| compound | space group | system | experiment | functional | remark | result |
|---|---|---|---|---|---|---|
| Tl2BrCl | Pmn21 | - | - | an optimally tuned hybrid (PBE-based, with a spin-orbit correction) | - | calculated optimally tuned hybrid-functional separation between the lowest direct gap and the fundamental gap 0.00 eV |
| RbNaCdTe2 | I-4m2 | - | - | r2SCAN | - | ε_elec from r2SCAN 5.39 |
| PbMn2O3 | C2/c | - | - | r2SCAN+U | - | calculated band-gap energy 2.3 eV |
| Sc5Hf2C2N5 | R-3m | no spin | - | r2SCAN | - | average volume per atom 12 Å^3/atom |
| Mn3SbTe2 | P6_3/mmc, #194 | - | - | r2SCAN | - | highest magnetic moment on any atom 4.31 Bohr magnetons; magnetization 0.33 T; spin polarization ratio at the Fermi energy (absolute value) 83 %; energy change from FM to the most stable non-FM ordering -72.6 meV per magnetic atom |
| ordered Sn0.5Ge0.5O | Pmma, #51 | - | - | r2SCAN | - | ε_elec from r2SCAN 7.58 |
| C2SbH6Cl | P21/m | - | - | r2SCAN+rVV10 | - | average volume per atom 13 Å^3/atom |
| MnTaF8 (manganese tantalum fluoride) | C2, #5 | - | - | r2SCAN+U+rVV10 | the magnetic order is undecided | highest magnetic moment on any atom 3.16 Bohr magnetons; magnetization 0.00 T; energy change from FM to the most stable non-FM ordering 0.0 meV per magnetic atom |
| FeTiO3 (iron titanium oxide) | Immm, #71 | - | FeTiO3 (ilmenite, R-3): highest zone-centre phonon = 681.7 cm⁻¹ (300 K, Raman spectroscopy) | PET-OMat, harmonic (on a structure that the potential relaxed and DFT didn't) | - | frequency of the softest zone-centre optic mode with a machine-learning interatomic potential (negative when imaginary) -144 cm-1; MLIP highest zone-center phonon frequency without the non-analytical correction 710 cm-1; phonon ω_min over cell-doubling q (ML potential, < 0 if imaginary) -138 cm-1; frequency of the most unstable phonon mode with a machine-learned interatomic potential (negative, or 0 if all modes are stable) -144 cm-1; upper limit of the phonon spectrum predicted by an ML potential 747 cm-1 |
| CaPt3O6 (calcium platinum oxide) | Cmmm, #65 | - | - | r2SCAN | - | magnetization M 0.0 μ_B/atom |
| ordered Zr0.25Ti0.75Fe2 | P-4m2, #115 | - | - | r2SCAN | - | average volume per atom 14 Å^3/atom |
| Cs2CuSb (cesium copper antimonide) | Cmcm, #63 | temperature: 600, doping: 20 | - | a constant relaxation time in r2SCAN with spin-orbit coupling | - | Seebeck coefficient at 600 K and an electron concentration of 10²⁰ cm⁻³ in the constant relaxation time approximation -292 uV/K; CRTA Seebeck coefficient α at a p-type carrier density of 10²⁰ cm⁻³ and 600 K 349 uV/K |
| trolleite (Al4P3O15H3) | - | - | - | HSE06 | - | calculated minimum direct band gap 7.81 eV |
| LaRhTe (lanthanum rhodium telluride) | P2_13, #198 | - | - | r2SCAN | - | ρ_calc 7.88 g/cc; cohesive energy 4.91 eV per atom |
| PtSnI6 (platinum tin iodide) | R3, #146 | - | - | r2SCAN+rVV10 | - | average volume per atom 38 Å^3/atom |
| Ni5Sb (nickel antimonide) | P-62m, #189 | - | - | r2SCAN | the magnetic order is undecided | magnetization M 0.0 μ_B/atom |
| NaGdO2 (sodium gadolinium oxide) | I4_1/amd, #141 | - | - | PBE | - | formation energy from the elements -2.7 eV per atom |
| Cs2NaFeF6 (cesium sodium iron fluoride) | Fm-3m, #225 | - | - | r2SCAN | - | magnetization M 0.0 μ_B/atom |
| NiCoCl4 | Imma | - | - | r2SCAN+U+rVV10 | - | formation energy from the elements -1.0 eV per atom |
| RbCuF3 (rubidium copper fluoride) | I4/mcm, #140 | - | - | r2SCAN | - | ρ_calc 4.81 g/cc; cohesive energy 3.84 eV per atom |
| CrBa2SbO6 | Fm-3m, #225 | - | - | r2SCAN+rVV10 | - | formation energy from the elements -2.6 eV per atom |
| Cs2PtSb2 (cesium platinum antimonide) | Cmmm, #65 | - | - | PBE | - | ρ_calc 5.81 g/cc; ΔE vs. competing phases 39 meV atom⁻¹; cohesive energy 2.93 eV per atom; density of states at the Fermi level 0.78 per eV per atom |
| GdPd7B2 (gadolinium palladium boride) | Fm-3m, #225 | - | - | r2SCAN | - | formation energy from the elements -0.3 eV per atom |
| K2NaScBi2 intermetallic | Ibam, #72 | - | - | r2SCAN+rVV10 | - | magnetization M 0.0 μ_B/atom |